DFT results

Si₈C₇Ge (Pm) ((001)-plane biaxial strain: +1%) was studied in PBE, where its average volume per atom equals 11.8 Å³ per atom. Within PBEsol+D3(BJ), Ga₅AlP₆ (C222) ((001)-plane biaxial strain: +1.2%) is found to have a theoretical energy gap of 1.30 eV. Within PBEsol+SOC, hexagonal Ag2O (P-3m1) is found to have a density of states N(E) averaged over approximately E_F ± 0.2 eV of 0.615 states/eV per atom and a Fermi velocity averaged over the Fermi surface of 3.906 10⁵ m/s. Within PBE+D3(BJ), TiSn2SSe5 (P3m1) is found to have a formation energy from the elements of -0.62 eV/atom. Within LAK, ordered Sc₀.₅In₀.₅N (C2) is found to have a CBM effective mass of 0.20 m_e. NaSb₂NbO₆ (P4mm) (under 2 GPa) was studied in HSE06@PBE, where its theoretical energy gap equals 1.59 eV. Experimentally, GeS2 (phase not stated) has a formation enthalpy of -125.4 kJ/mol (298 K). GeS2 (Pa-3) was studied in PET-OMAD-S (machine-learned potential) (remark: doubtful: it includes the strain energy of another functional's geometry), where its formation energy from the elements equals -0.03 eV/atom. PbSnHf2O6 (P4/mmm) was studied in PBEsol (remark: doubtful), where its avg. NN distance r_NN equals 2.218 Å, its c-axis lattice parameter equals 8.202 Å and its ⟨d⟩ from the Hf site to its 6 NNs equals 2.050 Å. Within PBE, ZrCS (C2/m) is found to have a minimum first-shell distance around Zr of 2.303 Å and a longest Zr–neighbour distance in the first coordination sphere of 2.727 Å. Within PBE+D3(BJ), CsPbBr3 (Pnma) (remark: doubtful: it includes the strain energy of another functional's geometry) is found to have a formation energy from the elements of -1.52 eV/atom. Within MACE-MPA-0 (machine-learned potential), In2GaTlTe6 (P-6m2) is found to have an average volume per atom of 35.5 Å³ per atom. Na₂NiO₂ (Immm) was studied in PBEsol, where its theoretical minimum direct energy gap equals 1.076 eV. Within PBE, Hf₂Mo₃C₅ (R3̄m) ((0001)-plane biaxial strain: +3%) is found to have a density of states N(E) averaged over approximately E_F ± 0.2 eV of 0.388 states/eV per atom. Within rev-vdW-DF2, CdGePSb (R3m) (remark: without LO-TO splitting) is found to have an ω_max(Γ) of 277 1/cm. antiperovskite tetracobalt nitride was studied in HSE06, where its magnetization M equals 1.39 μB/atom. LaCu2InO4 (C2/m) was studied in r2SCAN, where its theoretical energy gap equals 1.48 eV. Mg2SnSiN4 (I-4) was studied in PBEsol, where its hole effective mass (harmonic mean over directions) equals 1.066 m_e. In the lab, GaS (P63/mmc) shows a formation enthalpy of -50 kcal/mol (298 K). gallium(II) sulfide (F4̄3m) was studied in PET-OMat-S (machine-learned potential) (remark: doubtful: it includes the strain energy of another functional's geometry), where its formation energy from the elements equals -0.20 eV/atom. Within PBE, Sr₂Fe₂OS₂F₂ (I4/mmm) (ferromagnetic) (remark: doubtful) is found to have a spin polarization around the Fermi energy of -69.88 %. Within HSE06@PBE, a two-dimensional crystal of W₂MoS₃Se₃ (uniaxial ΔL/L_0 = +2.4% along the in-plane direction orthogonal to a shortest lattice vector) is found to have a theoretical minimum direct energy gap of 2.218 eV. Cs₃AuTe (P6₃/mmc) was studied in PET-OMAD-S (machine-learned potential), where its formation energy from the elements equals -0.42 eV/atom. In the lab, CoSi2 (Fm-3m) at ambient pressure shows a volume of 12.87 Å³/atom (diffraction). Within CHGNet 0.3.0 (machine-learned potential), fluorite-type cobalt disilicide (under 2 GPa) is found to have an average volume per atom of 12.8 Å³ per atom. Within PBEsol, rock-salt sodium hydride ((001) plane strained biaxially by +2%, remaining dimensions unchanged) is found to have a theoretical minimum direct energy gap of 4.378 eV. Within r²SCANh, HfZrO4 (Pban) is found to have a theoretical energy gap of 5.70 eV. Within PBE, NaLuSe₂ (R3̄m) (remark: without LO-TO splitting) is found to have an ω_max(Γ) of 181 1/cm. MnSb₂Se₄ (C2/m) (without spin polarization) was studied in rVV10, where its average volume per atom equals 25.0 Å³ per atom. Al₆PAs₅ (Pm) was studied in PET-OMat-S (machine-learned potential), where its wavenumber of the lowest-lying optical phonon at the Brillouin zone centre (negative if imaginary) equals 65.45 1/cm. Ge2SiN4 (Pm) (+2% uniaxial strain along [010]) was studied in LDA, where its strain energy per atom equals 5.718 meV/atom and its uniaxial stress (tension positive) equals 8.005 GPa. AlB₃N₄ (Pmm2) was studied in HSEsol, where its theoretical energy gap equals 3.85 eV. Within PET-OMat-S (machine-learned potential), ReWMoO9 (P2/m) is found to have a bulk modulus B_0 of 165 GPa. ordered Sc₀.₈In₀.₂N (R3̄m) ((0001)-plane biaxial strain: -2%) was studied in PBE, where its CBM effective mass equals 0.36 m_e. Co₃SnP₄O₁₆ (Pm) was studied in PBE+U, where its average volume per atom equals 12.0 Å³ per atom.